First-principles data

When VAsCl [P3m1] is calculated with PBE+D3(BJ), the atomic volume is 17.4 Å³/atom.

We ran PET-OMAD-S+D3(BJ) (machine-learned potential) on diaspore (HAlO2) [Pnma] and found that its atomic volume is 7.2 Å³/atom. Experimentally, it has a volume of 7.38 Å³/atom (diffraction).

When cubic perovskite ZrBaO3 is calculated with rigid-ion Morse (force field), the atomic volume is 14.8 Å³/atom. As measured, it has a volume of 14.73 Å³/atom (diffraction).

When Al2GaSc2P5 [Imm2] is calculated with GGA-PBEsol, the atomic volume is 22.2 Å³/atom.